Bi1 Br3 [C2/m] by HSE06+D3 => calculated min. direct gap 3.43 eV, ρ 5.45 g/cc, decomposition energy (negative if stable) -305 meV/atom; vs measured: Bi1 Br3 (P21/c): density = 5.7 g/cm³ (298 K)
Cl1 Cu1 [I4₁/amd] by hybrid DFT (HSE06) => calculated min. direct gap 3.00 eV; vs measured: Cl1 Cu1 (F-43m): band gap = 3.3 eV (approximate)
S2 Tl1 Y1 [R3̄m] by hybrid DFT (HSE06) => calculated min. direct gap 3.27 eV
SnSeS [P21/m] by hybrid DFT (HSE06) => calculated min. direct gap 1.69 eV
H4 K2 Pd1 [I4/mmm] by hybrid DFT (HSE06) => calculated min. direct gap 3.93 eV
ordered TlI₁.₅Br₀.₅ [C2/m] by r²SCAN+rVV10 => calculated min. direct gap 1.62 eV
As1 Ba4 O1 Sb1 [I4mm] by hybrid DFT (HSE06) => calculated min. direct gap 1.20 eV
Li2CdTeI2 [Imm2] by hybrid DFT (HSE06) => calculated min. direct gap 3.30 eV
Rb2LiPO4 [Cmc21] by hybrid DFT (HSE06) => calculated min. direct gap 6.38 eV
Pb2TeI2 [P-3m1] by hybrid DFT (HSE06) => calculated min. direct gap 1.74 eV
O2 Te1 Y2 [I4/mmm] by hybrid DFT (HSE06) => calculated min. direct gap 3.03 eV
F4 La1 Li1 [I4̄] by DFT (r2SCAN) => calculated min. direct gap 7.06 eV
CsRbAsP2 [Fmmm] by DFT (r2SCAN) => calculated min. direct gap 0.93 eV
Zn2(NH2)F3 [Cm] by r²SCAN+rVV10 => calculated min. direct gap 3.68 eV
Al3 O6 Y1 [C2/m] by hybrid DFT (HSE06) => calculated min. direct gap 6.78 eV
As1 K2 S3 Tl1 [Cm] by DFT (r2SCAN) => calculated min. direct gap 2.66 eV
C1 N1 O3 Ta1 [P2₁] by rev-vdW-DF2 => calculated min. direct gap 2.98 eV
Ag1 Cu1 I2 [P4̄m2] by hybrid DFT (HSE06) => calculated min. direct gap 2.42 eV
La1 Lu1 N2 [R3̄m] by hybrid DFT (HSE06) => calculated min. direct gap 1.04 eV
ordered Zr₀.₅Ti₀.₅S₂ [P2/m] by hybrid DFT (HSE06) => calculated min. direct gap 1.29 eV
Ag1 Se1 Tl1 [Cmce] by hybrid DFT (HSE06) => calculated min. direct gap 1.13 eV
Cd1 K2 Si1 Te4 [I4̄2m] by hybrid DFT (HSE06) => calculated min. direct gap 1.80 eV
Cs2 Pd3 Se4 [Fmmm] by hybrid DFT (HSE06) => calculated min. direct gap 2.08 eV
Ag1 Lu1 Se2 [I4₁md] by hybrid DFT (HSE06) => calculated min. direct gap 2.78 eV
ScSn2SbO8 [P2] by hybrid DFT (HSE06) => calculated min. direct gap 3.75 eV
In4Te4SeS [P3m1] by hybrid DFT (HSE06) => calculated min. direct gap 1.30 eV, calculated band gap including spin-orbit coupling 1.02 eV
Na3NbS4 [I-42m] by hybrid DFT (HSE06) => calculated min. direct gap 3.64 eV
Cl2 Lu1 N1 O2 [P1̄] by hybrid DFT (HSE06) => calculated min. direct gap 4.36 eV
Ba1 Na2 O1 S4 U1 [Imm2] by hybrid DFT (HSE06) => calculated min. direct gap 2.01 eV
C2 O10 S1 Y2 [C2] by DFT (r2SCAN) => calculated min. direct gap 6.12 eV
CsBi3S5 [Pnma] by hybrid DFT (HSE06) => calculated min. direct gap 2.13 eV
Cu1 F1 S1 Sr1 [Cmme] by DFT (PBE) => calculated min. direct gap 1.57 eV; vs measured: Cu1 F1 S1 Sr1 (P4/nmm): band gap = 3.1 eV